compound, space group, functional, remark, atomic volume [Å^3/atom], experiment
monoclinic zirconium molybdenum tungsten silicide Zr₄MoW₃Si₄, C2/m, PET-MAD-S 1.6 (machine-learned potential), -, 17.1, -
monoclinic iron(II) niobate, C2/m, r2SCAN+rVV10, -, 12.2, FeNb2O6 (Pbcn): volume 11.43 Å³/atom (diffraction)
rhombohedral Mg1 Se3 Te1 Zn3, R3m, HSE06, -, 25.5, -
monoclinic strontium calcium tin telluride Sr₂CaSnTe₄, P2/m, r²SCAN, -, 35.4, -
monoclinic S1 Se3 Te2 Y4, C2, PBEsol, -, 30.4, -
D022-TiNi₃, -, MEAM (force field), -, 12.0, TiNi3 (P63/mmc): volume 11.67 Å³/atom (diffraction)
Nd2O2S, P-3m1, PET-OMat-S (machine-learned potential), -, 18.8, volume 18.31 Å³/atom (diffraction)
hexagonal neptunium triiodide, P6₃/m, PET-OMat-S (machine-learned potential), not the ground state, 39.5, -
monoclinic tin platinum oxide SnPt₂O₆, C2/m, SevenNet-l3i5+D3(BJ) (machine-learned potential), -, 12.7, -
monoclinic intermetallic Au₆Ag₂Zn₃, C2/m, r2SCAN+D4+SOC, -, 16.2, -
tetragonal intermetallic CrMnRh₆, P4/mmm, PBEsol, -, 13.1, -
monoclinic calcium ruthenium iridium oxide Ca₂RuIrO₆, C2/m, optB88-vdW, doubtful, 11.4, -
trigonal tellurium, P3₁21, LDA, doubtful: it relaxed to a cell whose proportions differ from the given one's by over 8%, 31.0, volume 34.00 Å³/atom (diffraction)
Li2ZnHfS4, P-42m, BLYP, -, 22.9, -
rhombohedral intermetallic HgSnBi₂, R3̄m, r²SCAN, -, 30.4, -
orthorhombic intermetallic Ti₄In₅AgAl₆, Fmmm, PBEsol, -, 17.5, -